{"compound": "HgMgO2", "space_group": "R-3m", "system": "Bi_{Hg}, substituted fraction x = 1/13", "method": "PBEsol", "remark": "doubtful: the moment doesn't fit the electron count, so bands are partly filled on this k-mesh", "net spin moment of the cell [μB]": 0.750, "largest spin moment on one atom [μB]": 0.063}
{"compound": "2H-NiBaO3", "space_group": "P63/mmc", "system": "Cd_{Ni}, substituted fraction x = 1/6", "method": "r2SCAN", "net spin moment of the cell [μB]": 2, "largest spin moment on one atom [μB]": 0.280}
{"compound": "CuAl2-type Fe2B", "method": "r2SCAN", "net spin moment of the cell [μB]": 37.04, "largest spin moment on one atom [μB]": 2.495, "experimental value": "ordered moment = 1.9 μB (tetragonal CuAl2-type, for Fe)"}
{"compound": "stannite Cu2ZnSiTe4", "space_group": "I-42m", "system": "Co substituting for Si, 1 in 4", "method": "r2SCAN+rVV10", "remark": "doubtful: the moment doesn't fit the electron count, so bands are partly filled on this k-mesh", "net spin moment of the cell [μB]": 2.154, "largest spin moment on one atom [μB]": 2.077}
{"compound": "HgSnS2", "space_group": "P3m1", "system": "Bi_{S} (site 1 of 2), substituted fraction x = 1/18", "method": "r2SCAN+rVV10", "remark": "doubtful", "net spin moment of the cell [μB]": 0.500, "largest spin moment on one atom [μB]": 0.145}
{"compound": "Li4OsH6", "space_group": "R-3c", "system": "neutral Os vacancy, 44-atom cell", "method": "r2SCAN", "net spin moment of the cell [μB]": 2}
{"compound": "Hg4CdTe5", "space_group": "I-4", "system": "Sb_{Te} (next to 4 Hg), substituted fraction x = 1/15", "method": "r2SCAN", "remark": "doubtful", "net spin moment of the cell [μB]": 0.243, "largest spin moment on one atom [μB]": 0.031}
{"compound": "chalcopyrite AlCuSe2", "system": "Ir_{Cu}, substituted fraction x = 1/10", "method": "LDA", "net spin moment of the cell [μB]": 1.998, "largest spin moment on one atom [μB]": 0.973}
{"compound": "ferroelectric NbLiO3", "space_group": "R3c", "system": "Ta_{Li}, substituted fraction x = 1/14", "method": "PBEsol", "remark": "doubtful: the moment doesn't fit the electron count, so bands are partly filled on this k-mesh", "net spin moment of the cell [μB]": 1.485, "largest spin moment on one atom [μB]": 0.083}
{"compound": "YAB (Al3YB4O12)", "space_group": "R32", "system": "Ge_{B} (site 1 of 2), substituted fraction x = 1/8", "method": "PBEsol", "net spin moment of the cell [μB]": 1}
{"compound": "Cu4MnTe4", "space_group": "I-42m", "system": "Bi substituting for Te, 1 in 16", "method": "HSE06", "net spin moment of the cell [μB]": 13.94, "largest spin moment on one atom [μB]": 4.256}
{"compound": "Sr5O4", "space_group": "I4/m", "system": "W_{Sr} (5-fold site), substituted fraction x = 1/20", "method": "PBEsol+SOC", "remark": "doubtful: the moment doesn't fit the electron count, so bands are partly filled on this k-mesh", "net spin moment of the cell [μB]": 3.171, "largest spin moment on one atom [μB]": 1.697, "largest orbital moment on one atom, in size [μB]": 0.049}